DFT results

KS3Cl (space group R3m, rhombohedral) | DFT (PBEsol) | calculated band gap Eg: 1.38 eV
C2Si3 (space group R3m) | DFT (PBE) | DOS near EF (about ±0.2 eV): 0.237 states/eV per atom
Zn3CdSn2O8 (space group Pm, monoclinic), uniaxial [001] strain of -3.6%, laterally clamped | DFT (PBEsol) | longitudinal stress in uniaxial tension (+) or compression (−): -6.649 GPa
Ga2NP (space group P3m1, trigonal) | PBE+rVV10L | DOS near EF (about ±0.2 eV): 0.220 states/eV per atom
SnSSe (space group P-3m1, trigonal) | r2SCAN+rVV10 | cell volume per atom: 24.6 A^3/atom
MgZn3O4 (space group Amm2, orthorhombic), uniaxial [010] strain of -1.2% | DFT (PBEsol) | cell volume per atom: 11.8 A^3/atom
TiC (space group P63/mmc, hexagonal) | GFN1-xTB (tight binding) | cell volume per atom: 11.6 A^3/atom; vs lab value: TiC (Fm-3m): volume 10.13 Å³/atom (diffraction)
WSeTe, sheet, biaxial in-plane strain ε = +2% | r2SCAN+D3(BJ) (remark: without LO-TO splitting) | highest-frequency Γ mode without LO–TO splitting: 278 cm^-1
In3Al2As3Sb2 (space group R3m, rhombohedral) | PET-OMat-S (machine-learned potential) | Voigt–Reuss–Hill shear modulus: 24.77 GPa | VRH Young's modulus: 63.17 GPa | VRH Poisson's ratio: 0.275 | empirical-model Hv: 3.740 GPa | longitudinal wave velocity of the polycrystalline aggregate: 4.066 km s⁻¹ | transverse sound velocity vt of the polycrystalline aggregate: 2.264 km s⁻¹
Na3VO4 (space group I-42m, tetragonal) | DFT (r2SCAN) | formation enthalpy: -2.32 eV atom⁻¹; vs lab value: Na3VO4 (phase not stated): formation enthalpy -420 kcal/mol, or -2.28 eV/atom (298 K)
WMo2VS8 (space group Imm2), -2.4% biaxial strain in the (010) plane | r2SCAN+D3(BJ) | a-axis length: 3.094 Å | length of lattice vector b: 24.55 Å | lattice constant c: 5.362 Å | crystal density: 5.572 g/cc | average nearest-neighbor distance: 2.361 Å | minimum distance from S to its nearest neighbors: 2.323 Å
YZr2Co9 (space group R3m, rhombohedral) | DFT (PBE) | magnetic moment per atom: 0.77 Bohr magnetons per atom
InGa2As2Sb (space group Imm2, orthorhombic), (001) plane strained biaxially by -1% | DFT (PBEsol) | d_max from Sb to its first coordination shell: 2.757 Å | out-of-plane strain normal to (001): 0.963 %
AuCu3Sn4 (space group P2/m), -0.8% biaxial strain in the (001) plane | DFT (PBE) | d_max from Au to its first coordination shell: 2.865 Å | out-of-plane strain normal to (001): 1.189 %
wurtzite GaN (space group P63mc), -2% uniaxial strain along [1-100] | Stillinger-Weber (force field) | cell volume per atom: 11.4 A^3/atom; vs lab value: unstrained GaN (P63mc): volume 11.52 Å³/atom (diffraction)
Li2O (space group Pn-3m, cubic) | DFT (LDA) | cell volume per atom: 11.3 A^3/atom; vs lab value: Li2O (Fm-3m): volume 8.23 Å³/atom (diffraction)